First-principles data

According to PBEsol+U+SOC, CdMg₃STe₃ in No. 160 has an atomic volume of 31 Å3/atom.
According to DFT-PBEsol, HfZrW2Ge2 in I4mm has an atomic volume of 17 Å3/atom.
According to PET-MAD-S 1.6 (machine-learned potential), GeSi₂ in No. 119 (ε_biax = -2% in the (001) plane) has an atomic volume of 20 Å3/atom.
At the PET-MAD-S 1.6 (machine-learned potential) level, In₅AlSb₆ in No. 156 shows an atomic volume of 34 Å3/atom.
At the r2SCAN+rVV10 level, RuIr2 in P-3m1 shows an atomic volume of 14 Å3/atom.
At the PET-OMAD-S (machine-learned potential) level, LiYPtSn in No. 216 shows an atomic volume of 18 Å3/atom.
According to PET-OMAD-S (machine-learned potential), AuIn₂AsTe₂ in No. 119 has an atomic volume of 31 Å3/atom.
According to SevenNet-0 (machine-learned potential), MgAl₂GeN₄ in No. 121 (ε_biax = -1.5% in the (100) plane) has an atomic volume of 11 Å3/atom.
At the r2SCAN+D3(BJ)-ATM level, MnP-type PtGe (ε_biax = +1.5% in the (001) plane) shows an atomic volume of 16 Å3/atom. In experiments on unstrained PtGe (Pnma), the volume is 16.14 Å³/atom (diffraction).
According to DFT (LDA), Ti₄ZnInC₂ in No. 187 has an atomic volume of 14 Å3/atom.
According to GAM, LaRh3Al2 in P6/mmm has an atomic volume of 18 Å3/atom.
At the DFT-PBEsol level, Sr₄Au₄As₃P in No. 44 shows an atomic volume of 25 Å3/atom.
At the B1WC level, PdTl₂Br₆ in No. 225 shows an atomic volume of 29 Å3/atom.
According to DFT-PBEsol, Co₂MnFe in No. 123 has an atomic volume of 11 Å3/atom.
According to rVV10, FeC₂N₂S₂ in No. 2 has an atomic volume of 16 Å3/atom. As measured, FeC2N2S2 (C2/m) has a volume of 16.92 Å³/atom (10 K, diffraction).
According to PET-OMat-S (machine-learned potential), ordered In₀.₂₅Al₀.₇₅As in No. 121 has an atomic volume of 25 Å3/atom.
At the DFT (LDA) level, RbAu₃Te₂ in No. 164 (remark: doubtful: it relaxed to a cell whose proportions differ from the given one's by over 8%) shows an atomic volume of 30 Å3/atom.
According to DFT-PBEsol, ReAlSi in No. 129 has an atomic volume of 13 Å3/atom.
At the DFT-PBEsol level, LaRu₂BGe₂ in No. 123 shows an atomic volume of 16 Å3/atom.
At the DFT-PBEsol level, Sc₂CS in No. 160 (ε_biax = +2% in the (0001) plane) shows an atomic volume of 15 Å3/atom.
At the DFT-PBEsol level, MgPd₃Pt₂ in No. 164 shows an atomic volume of 15 Å3/atom.
According to SevenNet-l3i5 (machine-learned potential), ThOsH6 in R-3m (at 4 GPa) has an atomic volume of 9 Å3/atom.
According to SOGGA, Mn2FeCoAl8 in I4/mmm has an atomic volume of 13 Å3/atom.
At the DFT-PBEsol level, B2 NiAl in No. 221 shows an atomic volume of 12 Å3/atom. In experiments on NiAl (Pm-3m), the volume is 11.96 Å³/atom (diffraction).